First-principles data

| formula | symmetry | functional | remark | result | lab value |
|---|---|---|---|---|---|
| Gd6 Mo1 O12 | R-3, No. 148 | r2SCAN | - | number of electrons in occupied 5d states per Gd atom 1.2; barycentre of the filled part of the Gd 5d band referenced to the valence band edge E_v -2.37 eV; number of electrons in occupied 4f states per Gd atom 7.1; barycentre of the filled part of the Gd 4f band referenced to the valence band edge E_v -2.07 eV; number of electrons in occupied 4d states per Mo atom 3.3; barycentre of the filled part of the Mo 4d band referenced to the valence band edge E_v -4.47 eV | - |
| Nd1 Ni1 O3 | Pnma, No. 62 | r2SCAN+U | 4f moments left out | logarithmic volume derivative of the magnetic moment 1.38; K 164 GPa | - |
| Ge1 Ni1 Zr4 | P4/mcc, No. 124 | r2SCAN | - | net spin moment 0.05 Bohr magnetons per atom | - |
| InTeCl | P21/c | r2SCAN+rVV10 | - | m*_DOS,h 2.0 m_0; valence band effective density of states N_v at 300 K 7e+19 cm⁻³; energy separation ΔE to the next valence band 0.01 eV | - |
| Ag1 Bi5 Se8 | F-43m, No. 216 | r2SCAN+rVV10 | - | formation enthalpy -0.34 eV/atom | - |
| C20H16Br2 | P-1, No. 2 | r2SCAN+rVV10 | - | second-order elastic constant C11 13.8 GPa; second-order elastic constant C12 8.7 GPa; second-order elastic constant C13 7.4 GPa; second-order elastic constant C22 19.0 GPa; second-order elastic constant C23 7.5 GPa; second-order elastic constant C33 31.4 GPa | - |
| F1 H5 Mg3 | P2/m, No. 10 | r2SCAN shifted to the HSE06 gap | - | direct absorption onset at α = 1 μm⁻¹ 6.00 eV; calculated offset of the absorption onset above the band gap 0.85 eV; direct absorption onset at α = 10 μm⁻¹ 6.20 eV; direct contribution to the absorption coefficient at 589 nm 0.00 per μm; maximum theoretical PV efficiency for a 0.5-micrometer-thick absorber (direct absorption only) 0.0 % | - |
| Pu3 Rb4 Se8 Th1 | R-3m, No. 166 | r2SCAN+rVV10 | - | formation enthalpy -1.84 eV/atom | - |
| Au1 Pd1 S2 | R-3m, No. 166 | r2SCAN | - | maximum ρλ over the transport axes 22.3 ×10⁻¹⁶ Ω m² | - |
| Ba1 P2 Rh2 | C2/c, No. 15 | r2SCAN | metallic, and in good metals electrons carry most of the heat | B/G ratio 2.79; compressional wave velocity 5.09 km s⁻¹; shear-wave speed c_s 2.51 km s⁻¹; Debye sound velocity v_D 2.81 km s⁻¹; T_D 309 K; minimum lattice thermal conductivity κ_min 0.77 W/(m K) | Ba1 P2 Rh2 (I4/mmm): Debye temperature 268 K (polycrystal, calorimetric, T^3 term of the specific heat) |
| Hf2Ni9Sn | P4/mmm | r2SCAN | - | free-carrier plasma frequency 1.97 eV; √⟨v_F²⟩ 3.47 ×10⁵ m/s; bulk resistivity × electron mean free path 47.0 ×10⁻¹⁶ Ω m²; lowest Drude plasma frequency 1.02 eV; ω_p,max 2.30 eV; best-axis ρλ 34.6 ×10⁻¹⁶ Ω m² | - |
| BaSrZn2Sn2 | P-3m1 | r2SCAN | - | second-order elastic constant C11 102 GPa; second-order elastic constant C12 19.5 GPa; second-order elastic constant C13 22.5 GPa; second-order elastic constant C33 53.3 GPa; second-order elastic constant C44 28.6 GPa; second-order elastic constant C14 2.9 GPa | - |
| Ti4IrZn | C2/m | r2SCAN | - | wavelength of the dip in reflectivity 400 nm; dip reflectivity R_dip 47 % | - |
| Hf6C2N3 | P-31m | r2SCAN | - | reflectivity for light of wavelength 450 nm 38 %; reflectivity for light of wavelength 550 nm 43 %; reflectivity for light of wavelength 633 nm 46 %; reflectivity for light of wavelength 650 nm 47 % | - |
| In2 Se1 | Pnnm, No. 58 | r2SCAN+rVV10 | - | Fermi-level density of states 0.33 per eV per atom | - |
| WCrMnGa | F-43m | r2SCAN | - | mean atoms-in-molecules (AIM) charge on W -0.19 e; mean atoms-in-molecules (AIM) charge on Cr 0.37 e; mean atoms-in-molecules (AIM) charge on Mn -0.06 e; mean atoms-in-molecules (AIM) charge on Ga -0.12 e | - |
| omega-phase Nb | - | r2SCAN | - | Nb-4d N(E_F) per eV per Nb atom 0.79 | - |
| Br1 Dy1 H2 | R-3m, No. 166 | r2SCAN+rVV10 | - | first-neighbor distance r(Dy–H) 2.16 Å; first-neighbor distance r(Dy–Br) 2.89 Å | - |
| K3 O8 Se2 Tl1 | P-3m1, No. 164 | r2SCAN | - | m_h (∥ ab) 2.6 m_0; c-axis hole mass m_h,c 14 m_0 | - |
| Hf2 Ir5 Sn1 | Pbam, No. 55 | r2SCAN | - | interband part of Im ε(ω) at a photon energy of 0.5 eV 24; interband part of Im ε(ω) at a photon energy of 0.75 eV 23; interband part of Im ε(ω) at a photon energy of 1 eV 23; interband part of Im ε(ω) at a photon energy of 1.25 eV 29; interband part of Im ε(ω) at a photon energy of 1.5 eV 28; interband part of Im ε(ω) at a photon energy of 2 eV 24 | - |
| Ce1 Li2 O4 Rb2 | C2/m, No. 12 | r2SCAN | - | first-neighbor distance r(Li–O) 1.96 Å; first-neighbor distance r(Ce–O) 2.24 Å; first-neighbor distance r(Rb–O) 2.95 Å | - |
| Ca2IrZn | Amm2 | r2SCAN | - | L* 77; a* coordinate in CIELAB color space -1; CIELAB b* (+ yellow, − blue) 4; CIELAB chroma C* 4 | - |
| O8 Pu1 Sr1 V2 | I-4m2, No. 119 | r2SCAN | - | calculated VBM–CBM gap 1.52 eV | - |
| Ni5 Sb5 Ta3 | C2, No. 5 | HSE06 | - | calculated lowest direct bandgap 1.08 eV; calculated band-gap energy (incl. SOC) 0.76 eV; calculated SOC-corrected minimum direct gap 1.04 eV | - |